Simulation summary

[DFT (PBE)] ordered Ga0.8Al0.2N in R3m: mass density = 5.409 g/cm^3, average nearest-neighbor distance ⟨dNN⟩ = 1.947 Å, unit cell dimension a = 3.196 Å, unit cell dimension c = 39.15 Å, ⟨dNN⟩ (N site, 4-fold coordination) = 1.957 Å
[GW (G0W0@PBE)] alpha-PtO2 in P-3m1: calculated Eg = 2.50 eV; vs measured: PtO2 (P-3m1): band gap 1.8 eV (nanostructure, quoted from Jin et al.)
[MACE-MPA-0 (machine-learned potential)] HgZn2O3 in P3m1: minimum optical phonon frequency ω_min at the Γ point (imaginary modes negative) = 24.88 cm^-1
[PBE+SOC] ordered AlSb0.75As0.25 in P-43m (remark: doubtful: it includes the strain energy of another functional's geometry): ΔEf = -0.25 eV per atom
[CHGNet 0.3.0 (machine-learned potential)] yuanjiangite (AuSn): atomic volume = 24.0 Å³ per atom; vs measured: volume 22.35 Å³/atom (diffraction)
[MS2] t-selenium: atomic volume = 29.4 Å³ per atom; vs measured: volume 26.10 Å³/atom (diffraction)
[GFN1-xTB (tight binding)] ordered Sn0.5Ge0.25Si0.25 in P3m1, +3% uniaxial deformation along [0001]: atomic volume = 27.8 Å³ per atom
[WC] EuMn2P2 in P-3m1: electronic density of states near the Fermi level (within about 0.2 eV) = 0.842 states/eV per atom, spin polarization ratio near the Fermi energy = 37.84 %, maximum site-projected spin moment = 6.532 μ_B